CsNa2Be6(BO3)5 (C2): theory against experiment

Volume. Experiment gives 11.24 Å³/atom (293 K, diffraction). Calculations give 11.16 Å³/atom with r²SCAN.